Simulation summary

formula & symmetry & case & functional & remark & result & measured \\
\hline
AlHf$_{4}$N$_{3}$ & P6$_{3}$/mmc & Sn at infinite dilution & r²SCAN & - & enthalpy of solution of Sn substituting for Al -0.37 eV; Al-site substitutional solution enthalpy of Sn at solute saturation 0.10 eV; ΔV per Sn-for-Al substitution 3.2 Å3 & - \\
ScCrC2 & P63/mmc & - & r2SCAN+rVV10 & - & theoretical density 4.86 g/cm^3; energy relative to the most stable decomposition products -8 meV per atom; cohesive energy per atom 6.26 eV/atom; density of states at the Fermi level 0.36 per eV per atom & - \\
Gd(OH)$_{2}$Cl & P2$_{1}$/m & - & HSE & - & computed band-gap energy 6.4 eV & - \\
SrTiTeO$_{6}$ & P$\bar{3}$1c & - & r²SCAN & - & G 47 GPa; Young's modulus 123 GPa & - \\
In$_{3}$Te$_{4}$ & R$\bar{3}$m & - & optB86b-vdW & - & computed band-gap energy 0.0 eV & - \\
kesterite Cu$_{2}$ZnGeTe$_{4}$(213) surface & - & - & r2SCAN+rVV10 & - & E$_{surf}$ 0.6 J m-2 & - \\
antiperovskite Dy$_{3}$InN & - & - & r²SCAN & 4f moments left out & magnetization M 0.0 μB/atom & - \\
zinc-blende magnesium oxide & - & - & TDDFT on the F centre (PBE0, in an embedded cluster) & - & mean F-center absorption energy (TDDFT) 4.35 eV; lowest F-center absorption energy (TDDFT) 4.35 eV; TD-DFT splitting of the F-centre absorption band 0.00 eV & - \\
Ba$_{2}$TaN$_{3}$(010) surface & C2/c & - & r²SCAN & - & E$_{surf}$ 0.5 J m-2 & - \\
LiNiBO$_{3}$ (lithium nickel borate) & P$\bar{6}$ & (20$\bar{2}$1) slab & r2SCAN+U & may be polar & E$_{surf}$ 1.2 J m-2 & - \\
rock-salt cesium iodide & - & - & r2SCAN+rVV10 & - & bulk modulus 11 GPa & CsI (Pm-3m): bulk modulus 12.6 GPa (295 K, average of room-temperature measurements in Landolt-Börnstein) \\
Ti$_{3}$SiN & Cmcm & - & r2SCAN, Reuss's bound at 300 K & - & r2SCAN Reuss-averaged bulk modulus at 300 K 179.9 GPa & - \\
Hf5Zr5Ga6 & Amm2 & (111) surface & r²SCAN & - & E$_{surf}$ 2.0 J m-2 & - \\
Nb3GaN & Cmcm & (130) surface & r²SCAN & - & work function Φ 4.2 eV & - \\
cubic perovskite cesium magnesium fluoride & - & - & HSE & - & computed band-gap energy 9.1 eV & - \\
Sc$_{5}$Ni$_{4}$Ge$_{6}$(013) surface & Immm & non-spin-polarized & r2SCAN+rVV10 & - & E$_{surf}$ 1.7 J m-2 & - \\
SbO(PO$_{4}$) & C2/c & (11$\bar{2}$) slab & HSE06, as a correction to r2SCAN+rVV10 & - & E$_{vac}$ − E$_{VBM}$ (HSE06) 9.23 eV; electron affinity (EA) from the HSE06 hybrid functional 4.33 eV & - \\
K$_{2}$PtIn & R3m & - & r²SCAN & - & magnetization M 0.0 μB/atom & - \\
MnFeAl$_{12}$(111) surface & Amm2 & - & r²SCAN & on the first side of (111), with the saddle 0.11 eV below the gas & activation barrier E$_{a}$ for dissociative adsorption of NH$_{3}$(g) calculated with the r2SCAN functional 0.00 eV & - \\
Y2PtGa3 & Cm & (20-1) surface & RPBE & - & H adsorption energy (RPBE) -0.33 eV & - \\
PbLaCuS$_{3}$ & Pnma & - & r2SCAN+rVV10 & - & bulk modulus 70 GPa & - \\
EuBN & Cmcm & - & r²SCAN & - & G 77 GPa; Young's modulus 186 GPa & - \\
Li5Pd3 & Cmmm & - & r²SCAN & - & mean atomic volume 13 A^3/atom & - \\
Mo5Ge3 & I4/mcm & - & r²SCAN & - & Fermi velocity (RMS average) 3.21 10⁵ m/s; plasma frequency along the a axis 2.98 eV; plasma frequency ω$_{p}$ along b 2.98 eV; plasma energy along the c direction 3.34 eV & - \\